TiV2Fe in Immm
functional: r2SCAN meta-GGA
ρ: 6.572 g/cc
average nearest-neighbour interatomic distance: 2.502 Å
a: 2.937 Å
lattice parameter b: 4.042 Å
c: 8.754 Å
average distance from the Fe site to its 8 nearest neighbors: 2.525 Å

V3FeAl2C2 in P3m1
functional: DFT (PBEsol)
ρ: 5.183 g/cc
average nearest-neighbour interatomic distance: 2.148 Å
a: 2.884 Å
c: 12.75 Å
average distance from the Fe site to its 3 nearest neighbors: 1.932 Å

LaScOSe2 in P4/nmm
functional: r2SCAN meta-GGA
ρ: 5.308 g/cc
average nearest-neighbour interatomic distance: 2.497 Å
a: 4.000 Å
c: 13.99 Å
average distance from the Sc site to its 6 nearest neighbors: 2.783 Å

WRu in P4/nmm
functional: r2SCAN meta-GGA
ρ: 15.89 g/cc
average nearest-neighbour interatomic distance: 2.700 Å
a: 2.727 Å
c: 8.007 Å
average distance from the Ru site to its 8 nearest neighbors: 2.700 Å

Pt2In in P63/mmc
functional: r2SCAN meta-GGA
ρ: 16.53 g/cc
average nearest-neighbour interatomic distance: 2.695 Å
a: 4.547 Å
c: 5.667 Å
average first-shell bond length around the Pt site: 2.916 Å

SrLaAsSe in C2
functional: HSE06 hybrid DFT
ρ: 5.205 g/cc
average nearest-neighbour interatomic distance: 3.065 Å
a: 15.28 Å
lattice parameter b: 8.813 Å
c: 8.822 Å
β (conventional cell): 125.2 degrees

Mg3Cd2ZnS6 in P-4m2
functional: HSE06 hybrid DFT
ρ: 3.331 g/cc
average nearest-neighbour interatomic distance: 2.446 Å
a: 4.026 Å
c: 17.08 Å
average distance from the S site to its 4 nearest neighbors: 2.467 Å

NiCdC6N6 in Fm-3m
functional: DFT (PBEsol)
ρ: 1.796 g/cc
average nearest-neighbour interatomic distance: 1.295 Å
a: 10.66 Å
average distance from the Cd site to its 6 nearest neighbors: 2.310 Å

HfPd6Sn in P4/mmm
functional: DFT (PBEsol)
ρ: 12.45 g/cc
average nearest-neighbour interatomic distance: 2.787 Å
a: 3.965 Å
c: 7.935 Å
average distance from the Pd site to its 12 nearest neighbors: 2.804 Å

Ru21B6Sn2 in Fm-3m
functional: r2SCAN meta-GGA
ρ: 11.07 g/cc
average nearest-neighbour interatomic distance: 2.288 Å
a: 11.33 Å
average first-shell bond length around the Ru site: 2.335 Å

C42H24N16S2 in P-1
functional: r2SCAN+D3(BJ)
ρ: 1.459 g/cc
average nearest-neighbour interatomic distance: 1.172 Å
a: 6.849 Å
lattice parameter b: 11.72 Å
c: 11.73 Å
average distance from the S site to its 2 nearest neighbors: 1.348 Å

C6H18B3Cl6N3Pb3 in R3c
functional: r2SCAN+D3(BJ)
ρ: 3.050 g/cc
average nearest-neighbour interatomic distance: 1.402 Å
a: 16.79 Å
c: 13.38 Å
average distance from the Pb site to its 4 nearest neighbors: 2.366 Å

MnFe5Co6 in Cmmm
functional: DFT (PBEsol)
remark: doubtful
ρ: 9.035 g/cc
average nearest-neighbour interatomic distance: 2.435 Å
a: 3.487 Å
lattice parameter b: 10.52 Å
c: 6.891 Å
average distance from the Co site to its 12 nearest neighbors: 2.461 Å

Ti5Mg4 in I4/mmm
functional: DFT (PBEsol)
ρ: 3.351 g/cc
average nearest-neighbour interatomic distance: 2.818 Å
a: 10.50 Å
c: 3.025 Å
average distance from the Mg site to its 14 nearest neighbors: 3.117 Å

MoMnOsZn in F-43m
functional: DFT (PBEsol)
ρ: 12.62 g/cc
average nearest-neighbour interatomic distance: 2.590 Å
a: 5.981 Å
average distance from the Os site to its 8 nearest neighbors: 2.590 Å

Pd7PbSb2 in Fmmm
functional: r2SCAN meta-GGA
ρ: 10.83 g/cc
average nearest-neighbour interatomic distance: 2.704 Å
a: 5.737 Å
lattice parameter b: 5.739 Å
c: 22.27 Å
average distance from the Sb site to its 8 nearest neighbors: 2.674 Å

Hg2Cd3Se3Te2 in Cm
functional: HSE06 hybrid DFT
ρ: 6.471 g/cc
average nearest-neighbour interatomic distance: 2.701 Å
a: 14.84 Å
lattice parameter b: 4.477 Å
c: 10.94 Å
β (conventional cell): 119.6 degrees

V2Co3Ni3 in Pmmm
functional: r2SCAN meta-GGA
remark: doubtful
ρ: 8.633 g/cc
average nearest-neighbour interatomic distance: 2.475 Å
a: 3.517 Å
lattice parameter b: 3.568 Å
c: 6.972 Å
average distance from the Co site to its 12 nearest neighbors: 2.491 Å

LuIn4 in P21/m
functional: DFT (PBEsol)
ρ: 8.896 g/cc
average nearest-neighbour interatomic distance: 3.140 Å
a: 4.416 Å
lattice parameter b: 4.485 Å
c: 12.12 Å
β (conventional cell): 99.40 degrees

AlPSe in P21/m
functional: r2SCAN+D3(BJ)
ρ: 3.035 g/cc
average nearest-neighbour interatomic distance: 2.348 Å
a: 6.409 Å
lattice parameter b: 3.579 Å
c: 6.950 Å
β (conventional cell): 110.0 degrees

CaPb2O5 in C2/c
functional: HSE06 hybrid DFT
ρ: 7.145 g/cc
average nearest-neighbour interatomic distance: 2.089 Å
a: 7.154 Å
lattice parameter b: 9.862 Å
c: 7.715 Å
β (conventional cell): 114.1 degrees

Cs4HfO4 in C2/m
functional: r2SCAN meta-GGA
ρ: 5.537 g/cc
average nearest-neighbour interatomic distance: 2.419 Å
a: 10.49 Å
lattice parameter b: 6.948 Å
c: 6.666 Å
β (conventional cell): 107.1 degrees

HgInPTe in R3m
functional: r2SCAN meta-GGA
ρ: 6.532 g/cc
average nearest-neighbour interatomic distance: 2.604 Å
a: 4.347 Å
c: 22.09 Å
average distance from the Te site to its 4 nearest neighbors: 2.836 Å

ZnN2O6 in Pa-3, uniaxial strain ∥ [110]: -1.6%
functional: DFT (PBEsol)
ρ: 3.002 g/cc
average nearest-neighbour interatomic distance: 1.352 Å
shortest O nearest-neighbour distance: 1.257 Å
longest O bond length in the first coordination shell: 1.260 Å
avg. transverse strain εT: 0.575 %

Pt2NiPdO8 in P-1
functional: r2SCAN+rVV10
ρ: 8.659 g/cc
average nearest-neighbour interatomic distance: 1.941 Å
a: 5.120 Å
lattice parameter b: 5.133 Å
c: 6.053 Å
average distance from the O site to its 3 nearest neighbors: 1.984 Å

Li5Ir6Al in Immm
functional: r2SCAN meta-GGA
ρ: 13.87 g/cc
average nearest-neighbour interatomic distance: 2.470 Å
a: 4.098 Å
lattice parameter b: 5.787 Å
c: 12.27 Å
average first-shell bond length around the Li site: 2.624 Å

MgAt2 in I-42d
functional: HSE06 hybrid DFT
ρ: 5.102 g/cc
average nearest-neighbour interatomic distance: 2.843 Å
a: 6.910 Å
c: 12.11 Å
average distance from the Mg site to its 4 nearest neighbors: 2.843 Å

FeRhAg in P4/nmm
functional: DFT (PBEsol)
remark: not the ground state
ρ: 10.61 g/cc
average nearest-neighbour interatomic distance: 2.605 Å
a: 2.702 Å
c: 11.43 Å
average distance from the Ag site to its 12 nearest neighbors: 2.786 Å

FeB2 in P6/mmm
functional: DFT (PBEsol)
ρ: 6.080 g/cc
average nearest-neighbour interatomic distance: 1.900 Å
a: 3.033 Å
c: 2.655 Å
average distance from the Fe site to its 12 nearest neighbors: 2.198 Å
experiment: a = 3.045, c = 3.035 Å (diffraction)

ZnCu2Ag in P4/mmm
functional: DFT (PBEsol)
ρ: 9.433 g/cc
average nearest-neighbour interatomic distance: 2.642 Å
a: 3.788 Å
c: 3.685 Å
average distance from the Zn site to its 12 nearest neighbors: 2.654 Å

LaPdGeN in P4/nmm
functional: r2SCAN meta-GGA
ρ: 7.849 g/cc
average nearest-neighbour interatomic distance: 2.159 Å
a: 3.979 Å
c: 8.871 Å
average distance from the Pd site to its 4 nearest neighbors: 2.479 Å

AlSeCl in Pmmn
functional: HSE06+D3
ρ: 3.556 g/cc
average nearest-neighbour interatomic distance: 2.398 Å
a: 3.469 Å
lattice parameter b: 5.142 Å
c: 7.403 Å
average distance from the Al site to its 6 nearest neighbors: 2.473 Å
experiment: AlSeCl (monoclinic, P21/m): density 2.43 g/cm³